Zr2Ru (#123) | r2SCAN | plasma frequency: 4.17 eV | square root of the mean-square Fermi velocity: 4.78 ×10⁵ m/s | product of resistivity and mean free path: 14.2 ×10⁻¹⁶ Ω m² | minimum unscreened plasma frequency: 3.41 eV | largest principal value of ω_p: 4.50 eV | resistivity–mean free path product along the best axis: 12.2 ×10⁻¹⁶ Ω m²
LaNi5In (#194) | r2SCAN | ΔH_f: -0.26 eV atom⁻¹
BaMgCo2F8 (#2) | r2SCAN+U | rate of change of the band gap with pressure: 6.6 meV/GPa | calculated band-gap deformation potential dE_g/d ln V: -0.32 eV | calculated V(∂E_g^dir/∂V): -0.32 eV | slope of ln(magnetic moment) vs. ln(volume): 0.02 | bulk modulus of elasticity: 48.9 GPa
BaAlH5 (#33) | r2SCAN | bulk modulus K: 40 GPa
Sc8N5 (R-3m) | r2SCAN | plasma frequency: 3.03 eV | square root of the mean-square Fermi velocity: 3.23 ×10⁵ m/s | product of resistivity and mean free path: 18.7 ×10⁻¹⁶ Ω m² | minimum unscreened plasma frequency: 1.11 eV | largest principal value of ω_p: 3.62 eV | resistivity–mean free path product along the best axis: 13.0 ×10⁻¹⁶ Ω m²
VCrNi14 (#123) | r2SCAN | N(E_F): 1.27 per eV per atom
Co5Pt4 (#139) | r2SCAN | magnetic moment at the Pt site: 0.34 μ_B
Ti3ReRh2 (P4/mmm) | r2SCAN | ρλ along the worst axis: 19.7 ×10⁻¹⁶ Ω m²
V3O2Te4 (#12) | r2SCAN+rVV10 | calculated E_g^SOC: 0.00 eV
TlPb2Cl5 (#14) | r2SCAN+rVV10 | V_zz at the Tl nucleus: 5.36 ×10²¹ V/m² | EFG asymmetry (Tl): 0.58
LaAgOS (Pcca) | r2SCAN | DOS effective mass m_d* of the conduction band: 3.6 m0 | conduction band effective density of states N_c at room temperature: 1.7e+20 cm⁻³ | splitting between the lowest and second-lowest conduction bands: 0.01 eV | m_h*: 1.0 m0 | m*_DOS,h: 1.1 m0 | valence-band effective DOS at room temperature: 2.7e+19 cm⁻³
LaAuAl4Si2 (#166) | r2SCAN | plasma frequency: 3.78 eV | square root of the mean-square Fermi velocity: 7.12 ×10⁵ m/s | product of resistivity and mean free path: 25.3 ×10⁻¹⁶ Ω m² | minimum unscreened plasma frequency: 2.09 eV | largest principal value of ω_p: 4.39 eV | resistivity–mean free path product along the best axis: 18.9 ×10⁻¹⁶ Ω m²
LaIr3P2 (#12) | r2SCAN | ΔH_f: -0.94 eV atom⁻¹
Mg2ZnIn (#123) | r2SCAN | reflectivity for light of wavelength 450 nm: 83 % | reflectivity for light of wavelength 550 nm: 80 % | reflectivity for light of wavelength 633 nm: 73 % | reflectivity for light of wavelength 650 nm: 74 %
silver tetrachloroaurate (#15) | r2SCAN+rVV10 | CB effective mass m_n* within the layers: 1.4 m0 | DOS effective mass m_d* of the conduction band: 1.4 m0 | conduction band effective density of states N_c at room temperature: 4.3e+19 cm⁻³ | splitting between the lowest and second-lowest conduction bands: 0.31 eV | m_h*: 1.8 m0 | effective mass of holes within the layers: 1.4 m0
CdSb2S3Br2 (#12) | r2SCAN+rVV10 | V_zz at the Cd nucleus: -4.01 ×10²¹ V/m² | EFG asymmetry (Cd): 0.02
TbMn2O5 (#55) | r2SCAN+U | average Tb Bader charge: 2.24 e | average Mn Bader charge: 1.91 e | average O Bader charge: -1.21 e
Sc6P3Se2S (#12) | r2SCAN | L* value: 58 | a* coordinate in CIELAB color space: -1 | color parameter b*: -7 | chroma C*: 7
C22H28N2O6 (#2) | r2SCAN+rVV10 | ΔH_f: -0.27 eV atom⁻¹
Pu5Os3 (#140) | r2SCAN | N(E_F): 1.59 per eV per atom
BaPtZn (Pnma) | r2SCAN | Ba 5d partial density of states at the Fermi level per eV per Ba atom: 0.39 | Pt 5d partial density of states at the Fermi level per eV per Pt atom: 0.099 | Zn 3d partial density of states at the Fermi level per eV per Zn atom: 0.004
LaNiGa (#12) | r2SCAN | volume: 20.6 Å³/atom; vs experiment: LaNiGa (P21/c): volume 20.64 Å³/atom (diffraction)
ErCrO4(OH) (#14) | HSE06 (remark: 4f levels left out) | calculated E_g^dir: 3.86 eV
Nb2RuGa3 (#194) | r2SCAN | reflectivity for light of wavelength 450 nm: 50 % | reflectivity for light of wavelength 550 nm: 51 % | reflectivity for light of wavelength 633 nm: 53 % | reflectivity for light of wavelength 650 nm: 54 %
La4N2Te3 (#62) | r2SCAN+rVV10 | B/G: 2.13 | longitudinal speed of sound: 3.74 km/s | speed of sound (transverse waves): 2.01 km/s | average elastic wave velocity v_m: 2.24 km/s | Debye temp.: 218 K | κ_min: 0.46 W/mK
BaRh2Sn2 (#139) | r2SCAN | bulk modulus K: 66 GPa
V6Cr5Rh (#71) | r2SCAN | ρλ along the worst axis: 13.0 ×10⁻¹⁶ Ω m² | spin polarisation of the current: -7 %
Sr2GeS8O28 (#14) | r2SCAN + SOC | VB spin splitting: 0.00 meV | linear spin-splitting coefficient for holes: 0.00 eV Å | spin splitting Δ_CB: 0.00 meV | conduction band spin splitting parameter α_c: 0.00 eV Å
CaLa2YRh (#123) | r2SCAN | real part ε_1 of the complex permittivity for 633 nm light: -3.9 | imaginary relative permittivity (2nk) at 633 nm: 15
Y2AgTe (#63) | r2SCAN+rVV10 | wavelength of the reflectance dip: 440 nm | reflectivity at the bottom of the spectral dip: 26 %
Y2MgIn2 (#127) | r2SCAN | N(E_F): 0.63 per eV per atom
Na3Li3V2F12 (#167) | r2SCAN+U | B/G: 1.98 | longitudinal speed of sound: 5.18 km/s | speed of sound (transverse waves): 2.85 km/s | average elastic wave velocity v_m: 3.17 km/s | Debye temp.: 416 K | κ_min: 1.2 W/mK